Computed values

## NbLiF6 (space group R-3, No. 148), -2% in-plane biaxial strain, (0001)-oriented (pseudocubic {111})
PBEsol results
lattice parameter a: 5.425 Å
c: 13.59 Å
experiment: unstrained NbLiF6 (R-3): a = 5.318, c = 13.586 Å (299 K, synchrotron powder XRD)

## cubic Laves phase Ir2Y, zirconium dopant on an yttrium site (Zr(Y)), 1/8 substitution
r2SCAN results
lattice parameter a: 7.529 Å
average bond length at the dopant site (16 nearest neighbors): 3.125 Å
atomic volume change ΔΩ/Ω_0: -0.767 %

## CsTlClBr (space group P4mm)
PBE results
lattice parameter a: 4.855 Å
c: 7.305 Å
theoretical density: 4.364 g cm⁻³
mean nearest-neighbour distance: 3.210 Å
shortest interatomic distance: 2.967 Å

## SnSi4C5 (space group R3m, No. 160), arsenic dopant on a carbon site (As(C)) (site 2 of 5), 1/15 substitution
PBE results
lattice parameter a: 3.242 Å
c: 40.06 Å
average bond length at the dopant site (4 nearest neighbors): 2.284 Å
atomic volume change ΔΩ/Ω_0: 4.713 %

## Zn5S3Se2 (space group R3m, No. 160), gallium dopant on a zinc site (Ga(Zn)) (site 2 of 5), 6.67% Ga substitution
PBEsol results
lattice parameter a: 3.884 Å
c: 47.64 Å
average bond length at the dopant site (4 nearest neighbors): 2.499 Å
atomic volume change ΔΩ/Ω_0: 1.382 %

## NbVO5 (space group Cm)
PBE results
lattice parameter a: 12.35 Å
b-axis lattice constant: 3.727 Å
c: 4.123 Å
theoretical density: 3.917 g cm⁻³
mean nearest-neighbour distance: 1.771 Å
lattice parameter β (conventional cell): 90.61 degrees

## Al4CuTi (space group P4/nmm, No. 129)
PBE results
lattice parameter a: 4.037 Å
c: 13.46 Å
theoretical density: 3.320 g cm⁻³
mean nearest-neighbour distance: 2.589 Å
shortest interatomic distance: 2.482 Å

## Al4PSb3 (space group Pmm2, No. 25), germanium dopant on a phosphorus site (Ge(P)), doped at 1 in 4, biaxially strained by +2% in the (001) plane
PBEsol results
lattice parameter a: 4.321 Å
b-axis lattice constant: 8.661 Å
c: 5.863 Å
average bond length at the dopant site (4 nearest neighbors): 2.503 Å
atomic volume change ΔΩ/Ω_0: 0.368 %